Computed values

When EuAuGe [P-6m2] is calculated with DFT (PBEsol), the softest optical mode frequency at q = 0 (negative if unstable) is 87.72 cm-1. We ran DFT (PBEsol) on CuGa4AlTe8 [P-42m] and found that its softest optical mode frequency at q = 0 (negative if unstable) is 42.85 cm-1. When Mg₂ZrGeN₄ [Pmn2₁] is calculated with DFT (PBEsol), the softest optical mode frequency at q = 0 (negative if unstable) is 119.1 cm-1, the average ε_∞ is 5.671 and the polarization-averaged long-wavelength refractive index is 2.381. When Ruddlesden–Popper Sr₃Ti₂O₇ [I4/mmm] (biaxially strained by -0.8% in the (001) plane) is calculated with r2SCAN meta-GGA, the softest optical mode frequency at q = 0 (negative if unstable) is 92.81 cm-1, the average ε_∞ is 4.918, the polarization-averaged long-wavelength refractive index is 2.218 and the optical anisotropy Δn (n_e − n_o) is -0.056. When unstrained Sr3Ti2O7 (I4/mmm) is measured, the electronic permittivity is 4.7 (powder, infrared reflectivity fit). We ran PET-OMAD-S (machine-learned potential) on CuGeSbTe [R3m] (sheared by +1.2% between the [0001] and [11-20] axes) and found that its softest optical mode frequency at q = 0 (negative if unstable) is 34.96 cm-1. We ran DFT (PBEsol) on InGaAlAs3 [P63mc] and found that its softest optical mode frequency at q = 0 (negative if unstable) is 30.12 cm-1. When Ti2IrAl5 [C222] is calculated with PET-OMat-S (machine-learned potential), the softest optical mode frequency at q = 0 (negative if unstable) is 104.4 cm-1. We ran r2SCAN meta-GGA on Ti₃CoIr₂Al₆ [Cmmm] (under 5 GPa pressure) and found that its softest optical mode frequency at q = 0 (negative if unstable) is 110.9 cm-1. We ran DFT-LDA on NbS₂ [R-3m] (under 0.5 GPa pressure) and found that its softest optical mode frequency at q = 0 (negative if unstable) is 236.0 cm-1. We ran PET-OMat-S (machine-learned potential) on SrZn₂PtGe [I4mm] and found that its softest optical mode frequency at q = 0 (negative if unstable) is 73.19 cm-1. When CaIn₂SnO₆ [R3] (under 3 GPa pressure) is calculated with HISS, the softest optical mode frequency at q = 0 (negative if unstable) is 144.4 cm-1. When Sn₂PbSi [P-6m2] is calculated with DFT (PBEsol), the softest optical mode frequency at q = 0 (negative if unstable) is 17.33 cm-1. When CdIn₂HfO₆ [R3] (fixed CdIn₂GeO₆ cell) is calculated with r2SCAN meta-GGA, the softest optical mode frequency at q = 0 (negative if unstable) is 116.4 cm-1, the average ε_∞ is 4.261, the polarization-averaged long-wavelength refractive index is 2.064 and the optical anisotropy Δn (n_e − n_o) is -0.070. When ScSnIO6 [P312] is calculated with HSE06 hybrid DFT, the softest optical mode frequency at q = 0 (negative if unstable) is 35.77 cm-1. When ordered Ge₀.₃Si₀.₇ [R3m] ((0001) biaxial strain, ε_∥ = +1.5%, ε_⊥ = 0) is calculated with DFT (PBEsol), the softest optical mode frequency at q = 0 (negative if unstable) is 61.06 cm-1. We ran DFT (PBEsol) on Mg3AuAg2 [P4/mmm] and found that its softest optical mode frequency at q = 0 (negative if unstable) is 69.65 cm-1, its ρ_ph(300 K) in the ab plane is 4.931 μΩ-cm, its phonon-limited resistivity along the c axis at 300 K is 5.339 μΩ-cm, its electron-phonon coupling strength λ is 0.267 and its electron MFP at 300 K is 20.52 nm.